{"formula": "HfN3TiZr", "sg": "Imm2", "xc": "r²SCAN+rVV10", "cell volume per atom [A^3/atom]": 11}
{"formula": "rock-salt PbSe(001) slab", "case": "18.5 Å thick", "xc": "SCAN", "CBM depth below vacuum [eV]": 3.6, "experimental value": "PbSe (Fm-3m): electron affinity = 4.2 eV"}
{"formula": "PtAu", "sg": "P-6m2", "case": "(11-20) surface, 8.3 Å film", "xc": "GGA-PBEsol", "vacuum work function [eV]": 5.3}
{"formula": "double perovskite La2MgO6Ti(010) slab", "case": "11.1 Å thick", "xc": "GGA-PBEsol", "CBM depth below vacuum [eV]": 2.9}
{"formula": "SnGeO4", "sg": "Cmmm", "case": "(100) surface, 9.8 Å film", "xc": "DFT-LDA", "calculated band gap [eV]": 0.3}
{"formula": "face-centered cubic Au(111) slab", "case": "18.8 Å thick", "xc": "GGA-PBE", "electronic DOS in a window of about ±0.2 eV centered on the Fermi energy [states/eV per atom]": 0.294}
{"formula": "Fe2CoCu", "sg": "Pmmm", "case": "(110) surface, 6.2 Å film", "xc": "GGA-PBE", "E_surf [J/m²]": 2.0}
{"formula": "GeBi4Te7", "sg": "P-3m1", "case": "neutral Te vacancy (site 4 of 4), 36-atom cell, from the pure elements", "xc": "rVV10", "remark": "doubtful", "energy of formation [eV]": 1.7}
{"formula": "Ga2InN3", "sg": "P3m1", "case": "Ge-on-In substitution (GeIn), 1 in every 4 substituted", "xc": "GGA-PBEsol", "lattice constant a [Å]": 3.275, "c-axis length [Å]": 8.034, "avg. dopant–NN distance (4 neighbors) [Å]": 1.886, "relative change in mean atomic volume [%]": -2.103}
{"formula": "L12 MnPt3", "sg": "Pm-3m", "case": "Ag substituting for Mn, 1 in 8", "xc": "GGA-PBE", "lattice constant a [Å]": 3.933, "avg. dopant–NN distance (12 neighbors) [Å]": 2.821, "relative change in mean atomic volume [%]": 0.561}
{"formula": "AlGa2P3", "sg": "Cm", "xc": "HSE06+D3(BJ)", "calculated largest energy gap near the Fermi level [eV]": 2.299, "calculated energy gap between occupied and unoccupied states [eV]": 2.299}
{"formula": "Te", "sg": "Pm-3m", "case": "(001) surface, 9.6 Å film", "xc": "GGA-PBE", "vacuum work function [eV]": 4.4, "experimental value": "Te (P3121): work function = 4.95 eV"}